Simulation summary

Al4GeTe4 (I-4) was studied in r²SCAN+rVV10, where its E_f equals -0.45 eV atom⁻¹. Na3GdI3Cl3 (R3) was studied in r²SCAN+rVV10, where its E_f equals -1.89 eV atom⁻¹. La7Y24GaO48 (R-3) was studied in HSE06 hybrid DFT, where its E_f equals -3.58 eV atom⁻¹. Hf3MoCu2 (Cmmm, orthorhombic) was studied in r2SCAN meta-GGA, where its E_f equals -0.12 eV atom⁻¹. PtSnTe (P2_13, cubic) was studied in r2SCAN meta-GGA, where its E_f equals -0.55 eV atom⁻¹. Within B3LYP, SrZn15O16 (Cm) is found to have an E_f of -1.73 eV atom⁻¹. Within r2SCAN meta-GGA, LiIn3As2S2 (P-4m2, tetragonal) is found to have an E_f of -0.74 eV atom⁻¹. ordered HgSe0.75S0.25 (P-4m2, tetragonal) was studied in r2SCAN meta-GGA, where its E_f equals -0.24 eV atom⁻¹. Within r²SCAN+U, Mg3MoO6 (R3, rhombohedral) is found to have an E_f of -2.62 eV atom⁻¹. alpha-niobium(IV) oxide (I4_1/a, tetragonal) was studied in r²SCAN+rVV10, where its E_f equals -2.83 eV atom⁻¹. Experimentally, NbO2 (I41/a) has a formation enthalpy of -387.8 kcal/mol for Nb2O4 (298 K). Within r2SCAN meta-GGA, rock-salt holmium monotelluride is found to have an E_f of -1.47 eV atom⁻¹. Within r²SCAN+rVV10, BaGaAlS4 (Fddd, orthorhombic) is found to have an E_f of -1.57 eV atom⁻¹. ScIrSb (F-43m, cubic) was studied in r2SCAN meta-GGA, where its E_f equals -0.97 eV atom⁻¹. Within r2SCAN meta-GGA, S12A7 (Sr12Al14O33) (P1, triclinic) is found to have an E_f of -3.27 eV atom⁻¹. Within r2SCAN meta-GGA, LiCuO (I4/mmm, tetragonal) is found to have an E_f of -1.31 eV atom⁻¹. When LiCuO (I4/mmm) is measured, the formation enthalpy is -391.9 kJ/mol (powder, 298 K, oxide melt drop solution calorimetry). Within r²SCAN+rVV10, sodium stannite (Na2SnO2) (P-1, triclinic) is found to have an E_f of -1.60 eV atom⁻¹.